Calculations on FeCoB2 (Pmn21, #31) with PBEsol yield a net magnetic moment of 0.28 μB per atom.
With LDA, we obtain for Sr2ZrSnO6 (P4/mmm, #123) (remark: doubtful: it includes the strain energy of another functional's geometry) a formation energy of -3.10 eV per atom.
Calculations on ZrTiSi2 (Pmc21) (4 + 4 superlattice) with PET-OMat-S (machine-learned potential) yield a shear modulus (Hill average) of 88.36 GPa and a Young's modulus (Hill average) of 218.9 GPa.
With r²SCAN, we obtain for HfZrSnSiO8 (Pmm2, #25) (superlattice period 2 + 2) a density of 6.280 g/cm³, a mean distance to the nearest neighbour of 1.836 Å, a lattice constant a of 6.711 Å, a lattice constant b of 6.714 Å, a lattice constant c of 6.390 Å and a mean distance from Hf to its 4 nearest neighbours of 2.118 Å.
With PBEsol, we obtain for TaSnC2 (P3m1) (2 + 2 superlattice) a formation energy of 0.46 eV per atom.
With PBE, we obtain for C15 HfNi2 (Fd-3m, #227) a volume of 13.9 Å³ per atom. In experiments on it, the volume is 13.72 Å³/atom (diffraction).
With GLLB-SC, we obtain for Mg2TeSe (P4/mmm) (3 + 3 superlattice) a calculated band gap of 2.32 eV.
With LDA, we obtain for TaWCN (Pmm2) a density of states within about 0.4 eV of the Fermi level of 0.126 states/eV per atom.
Calculations on SrLaGe4 (P6/mmm) (2 + 2 superlattice) with LDA yield a formation energy of -0.60 eV per atom.
Calculations on a two-dimensional (2D) nanosheet of Bi2Te2Se (bilayer, 0° twist, Te atop Se) with PBE+D3(BJ) yield a calculated smallest direct gap of 0.548 eV.
Calculations on Al4SbAsBi2 (P-4m2, #115) (superlattice period 3 + 3) with r2SCAN+D3(BJ) (remark: doubtful: it includes the strain energy of another functional's geometry) yield a formation energy of -0.15 eV per atom.
With MACE-MPA-0 (machine-learned potential), we obtain for Ta2Nb4C3N3 (Pc, #7) (superlattice period 2 + 2) a volume of 11.3 Å³ per atom.
Calculations on Hg2PbGeO6 (R32, #155) (superlattice period 2 + 2) with PBEsol yield a volume of 12.4 Å³ per atom.
Calculations on Ga2AlBN2As2 (Pc, #7) (superlattice period 2 + 2) with PBEsol yield a volume of 14.5 Å³ per atom.
Calculations on TaWMo2As2P2 (Pm, #6) (superlattice period 1 + 1) with PBE yield a formation energy of -0.43 eV per atom.
With PET-MAD-S 1.6 (machine-learned potential), we obtain for LiAg3 (P63/mmc, #194) a formation energy of -0.11 eV per atom.
With PBEsol, we obtain for NaAgCl2 (Pmmm, #47) (superlattice period 3 + 3) a volume of 21.0 Å³ per atom.
Calculations on In2AlGaO6 (R3, #146) with PBE yield a hole mass (harmonic mean over directions) of 1.753 m_e.
Calculations on zinc-blende AlAs (F-43m, #216) with PBE yield a hole mass (harmonic mean over directions) of 0.226 m_e.
Calculations on Mn2NiCuBiSb (Pmm2) (1 + 1 superlattice) with PBEsol yield a volume of 17.9 Å³ per atom.
Calculations on TaNbAsP (Pmm2, #25) (superlattice period 1 + 1) with PBE yield a volume of 16.8 Å³ per atom.
Calculations on a sheet of PbSb2Te4 (two layers, parallel, Te over a deeper Te) with PBE yield an electron affinity of 4.35 eV.
Calculations on TiSnSe4 (P2221, #17) (superlattice period 2 + 2) with PBE0 yield a calculated band gap of 2.27 eV.
Calculations on Mo2TeSSe2 (R3m, #160) (superlattice period 1 + 1) with PET-OMAD-S+D3(BJ) (machine-learned potential) yield a volume of 18.9 Å³ per atom.
Calculations on HfCoNi (P-4m2) (2 + 2 superlattice) with optB88-vdW yield a net magnetic moment of 0.07 μB per atom.
With PBE, we obtain for VW (Pm-3m, #221) (superlattice period 1 + 1) a volume of 14.6 Å³ per atom.
Calculations on CsKSn2I6 (P4/mmm) (1 + 1 superlattice) with PBE yield a mean electron effective mass of 0.11 electron masses.
With SCAN, we obtain for L12 Ni3Fe a density of states within about 0.4 eV of the Fermi level of 0.592 states/eV per atom, a spin polarisation near the Fermi level of -56.25 % and a largest spin moment on one atom of 3.199 μB. As measured, it has an ordered moment of 3.1 μB (single crystal, for Fe, 300 K, atomically ordered, neutron scattering).
With optB86b-vdW, we obtain for a two-dimensional (2D) nanosheet of InTe (two monolayers stacked with a 180° twist, tellurium above indium) an ionization potential of 5.21 eV.
Calculations on a two-dimensional (2D) nanosheet of VTe2 (180°-twisted bilayer with Te in the hollow position) with rev-vdW-DF2 (remark: doubtful) yield a density of states within about 0.2 eV of the Fermi level of 0.339 states/eV per atom and a spin polarisation near the Fermi level of -25.11 %.
Calculations on PtRuNi2Si2Ge2 (Pm, #6) (superlattice period 1 + 1) with revPBE yield a density of states within about 0.4 eV of the Fermi level of 0.361 states/eV per atom.
Calculations on a two-dimensional (2D) nanosheet of InS (bilayer, 0° twist, S atop In) with HSE06@PBE yield a calculated smallest direct gap of 2.133 eV.